Calculated properties

| Crystal | Space group | System | Method | Remark | Result | observed |
|---|---|---|---|---|---|---|
| (010)-oriented In2ScN3 surface | Immm, orthorhombic | 4.6 Å thick layer | HSE | - | calculated direct gap Eg,dir 1.470 eV | - |
| (11-20)-oriented Cu2MgCaP2 surface | P-3m1, trigonal | 7.9 Å thick layer | LDA | - | ionisation energy 3.78 eV | - |
| MgLaCu2 | P63/mmc | (10-10) surface, 11.9 Å film | HSE03 | - | electronic DOS in a window of about ±0.2 eV centered on the Fermi energy 0.754 states/eV per atom | - |
| (001)-oriented Ru6TaHf5 surface | Immm, orthorhombic | 6.8 Å thick layer | HSE | doubtful: it includes the strain energy of another functional's geometry | surface energy σ 2.47 J m⁻² | - |
| Sn6Rh6SbS5 | P-1, triclinic | middle impurity pair | GGA-PBEsol | doubtful | pair interaction energy E_int (negative values indicate attraction) 0.143 eV | - |
| uranium arsenide (UAs) | Fm-3m, cubic | (001) surface plane, 14.2 Å thick layer | GGA-PBEsol | doubtful | magnetic moment 1.16 Bohr magnetons per atom | - |
| ordered In2BiSe0.5S3.5 | Cm, monoclinic | - | GGA-PBEsol | - | electronic DOS in a window of about ±0.4 eV centered on the Fermi energy 0.261 states/eV per atom | - |
| (10-10)-oriented Rh3La2Ge surface | P63/mmc, hexagonal | 9.7 Å thick layer | HSE | - | electron work function 2.80 eV | - |
| (110)-oriented AlSc5Mg4 surface | P4/mmm, tetragonal | 9.9 Å thick layer | r²SCAN | - | mean NN distance 3.028 Å; height difference between the highest and lowest nuclei in the film 7.914 Å; smallest interatomic separation 2.910 Å | - |
| (001)-oriented Ga2CuBa surface | Cmcm, orthorhombic | 3.5 Å thick layer | GGA-PBEsol | - | electron work function 3.70 eV | - |
| FeB2O4 | C2/c, monoclinic | neutral B on the Fe site, 28-atom supercell | r²SCAN+rVV10 | not the ground state | total spin magnetic moment of the cell 11 Bohr magnetons; highest spin moment of any atom 3.575 Bohr magnetons | - |
| Ga3In3As2Sb4 | Cm, monoclinic | - | PBEsol+D3(BJ) | doubtful: it includes the strain energy of another functional's geometry | E_form -0.06 eV per atom | - |
| ordered MoS0.5Se1.25Te0.25 | P3m1, trigonal | neutral S on the Se site (site 2 of 5), pure-element reservoirs, 36-atom supercell | GGA-PBEsol | doubtful: it includes the strain energy of another functional's geometry | formation energy -0.36 eV | - |
| Sn3Pb4S7 | C2, monoclinic | - | GGA-PBEsol | - | calculated E_LUMO − E_HOMO 0.000 eV | - |
| Cr3NAs | I4/mcm | - | SevenNet-0 (machine-learned potential) | - | average volume per atom 11.2 Å³/atom | volume 11.59 Å³/atom (diffraction) |
| GaZr2N | R3m, rhombohedral | neutral N monovacancy, pure-element reservoirs, 28-atom supercell | r²SCAN | - | formation energy 4.75 eV | - |
| NbHfO4 | P-421m, tetragonal | neutral Nb monovacancy, 24-atom supercell | r²SCAN | - | average outward relaxation of the first-neighbor shell around the defect 0.181 Å; greatest distance moved by any host atom 0.309 Å | - |
| (10-10)-oriented MgZn2-type Cd2Yb surface | - | 15.4 Å thick layer | r²SCAN | - | calculated energy band gap 0.00 eV | - |
| WCrTa2N2 | P4mm, tetragonal | - | GGA-PBEsol | - | electronic DOS in a window of about ±0.4 eV centered on the Fermi energy 0.305 states/eV per atom; VRH shear modulus G 188.3 GPa; aggregate Young's modulus Y (VRH) 476.0 GPa; ΔE_mix vs. P4/nmm TaCrN and P4/nmm TaWN -9.034 meV atom⁻¹; Hill-averaged Poisson ratio 0.264; polycrystalline longitudinal sound velocity 6.252 km/s | - |
| Al4Mo2Sc | I4/mmm, tetragonal | neutral Mo monovacancy, pure-element reservoirs, 28-atom supercell | SevenNet-l3i5 (machine-learned potential) | - | formation energy 1.54 eV | - |
| ZrTi2N3 | P-3m1 | - | mBEEF | - | electronic DOS in a window of about ±0.4 eV centered on the Fermi energy 0.385 states/eV per atom | - |
| Au7Pd2Ca3 | C2/m, monoclinic | substitutional Na on the Ca site (20-fold site), 1/9 substitution | vdW-DF-C09 | doubtful: it includes the strain energy of another functional's geometry | energy of substitution 1.88 eV | - |
| Sn12ScLa3 | P4/mmm, tetragonal | neutral La monovacancy (site 1 of 2), 32-atom supercell | AM05 | - | electronic DOS in a window of about ±0.4 eV centered on the Fermi energy 0.558 states/eV per atom | - |
| Ag2Ba2SeTeF2 | P4mm, tetragonal | neutral Ag on the Se site, 32-atom supercell | AM05 | - | highest spin moment of any atom 0.165 Bohr magnetons | - |